tetragonal NbFePt2 (P4/mmm, tetragonal) by r²SCAN+rVV10 => formation energy per atom -0.5 eV atom⁻¹
orthorhombic SiCN2 (Pmn21, orthorhombic) by DFT-r2SCAN => mean Si–neighbor distance (4 nearest neighbors) 1.747 Å
monoclinic ordered Ga0.5Al0.5BN2 (Cm, monoclinic) by DFT-r2SCAN => hole conductivity effective mass (directional harmonic mean) 0.637 m_e
cubic LaYOs4 (F-43m, cubic) by SevenNet-0 (machine-learned potential) => formation energy per atom -0.2 eV atom⁻¹
rhombohedral YScIn2N4 (R3m, rhombohedral), -3% uniaxial strain along [0001] by DFT-r2SCAN => strain energy Es 11.89 meV per atom, stress along the uniaxial loading direction (positive for tension) -9.490 GPa
orthorhombic ordered VMo0.75W0.25 (Fmmm, orthorhombic) by DFT-PBEsol => formation energy per atom -0.1 eV atom⁻¹
Zr4PtGa (I422) by MS-PBEl => mean density of states in a window of roughly ±0.2 eV centred on EF 1.025 states/eV per atom
CoSnO3 (R-3) by DFT-HSE06 => calculated bandgap 2.7 eV
tetragonal Y4In2O (I4/mmm, tetragonal) by DFT-HSE06 => atomic volume 25 Å^3/atom
Zr2Zn (P63/mmc) by DFT-PBEsol => atomic volume 19 Å^3/atom
orthorhombic CaGa2Te4 (Cccm, orthorhombic) by DFT-r2SCAN => atomic volume 32 Å^3/atom
MgHg2S3 (Cmc21) by DFT-r2SCAN => calculated density 5.814 g/cm³, average distance from each atom to its closest neighbor 2.486 Å, lattice parameter a 12.36 Å, lattice constant b 7.144 Å, c 6.747 Å, average distance from the S site to its 4 nearest neighbors 2.528 Å
orthorhombic BaCa2S3 (Immm, orthorhombic) by LAK => calculated direct band gap 2.557 eV
trigonal Ag2RhO2F (P-3m1, trigonal) by DFT-HSE06 => formation energy per atom -0.7 eV atom⁻¹
tetragonal ordered Mg0.5Zn0.5Hf0.5Zr0.5 (P4mm, tetragonal) by PET-OMat-S (machine-learned potential) => Voigt–Reuss–Hill shear modulus 39.76 GPa, polycrystalline Young's modulus (Hill) 100.4 GPa, elastic stiffness coefficient c11 120.2 GPa, elastic stiffness coefficient c12 26.64 GPa, elastic stiffness coefficient c13 59.77 GPa, elastic stiffness coefficient c33 106.6 GPa
tetragonal barium peroxide (I4/mmm, tetragonal), -1.5% biaxial strain in the (110) plane by PET-OMat-S (machine-learned potential) => atomic volume 17 Å^3/atom [measured: unstrained BaO2 (I4/mmm): volume = 16.52 Å³/atom (diffraction)]
rhombohedral LaRhH6 (R-3m, rhombohedral) by DFT-PBEsol => average electron effective mass 0.53 m_e
orthorhombic PbSn3Te3Se (Amm2, orthorhombic) by DFT-PBEsol => lowest optical phonon frequency at Γ (imaginary shown as negative) -37.72 cm⁻¹
tetragonal KNa2CuO2 (I4/mmm, tetragonal) by WC => atomic volume 16 Å^3/atom
LiY2RuO6 (P21/c) by SevenNet-l3i5 (machine-learned potential) (remark: not the ground state) => Voigt–Reuss–Hill shear modulus 51.56 GPa, polycrystalline Young's modulus (Hill) 134.8 GPa, Poisson's ratio (Voigt–Reuss–Hill average) 0.307, longitudinal wave velocity of the polycrystalline aggregate 5.840 km s⁻¹, vt (polycrystal) 3.082 km s⁻¹, ΘD (elastic) 452.1 K
cubic Ba2ScAsO6 (Fm-3m, cubic) by PET-OMat-S (machine-learned potential) => atomic volume 13 Å^3/atom
rhombohedral RbYTe2 (R3m, rhombohedral) by optB88-vdW => average electron effective mass 0.57 m_e
tetragonal Ba2Sr2P2O (I4/mmm, tetragonal), +1% biaxial strain in the (001) plane by DFT-r2SCAN => calculated direct band gap 0.959 eV
rhombohedral Hf2GaGe3 (R-3m, rhombohedral) by v2-sregTM => mean density of states in a window of roughly ±0.2 eV centred on EF 0.626 states/eV per atom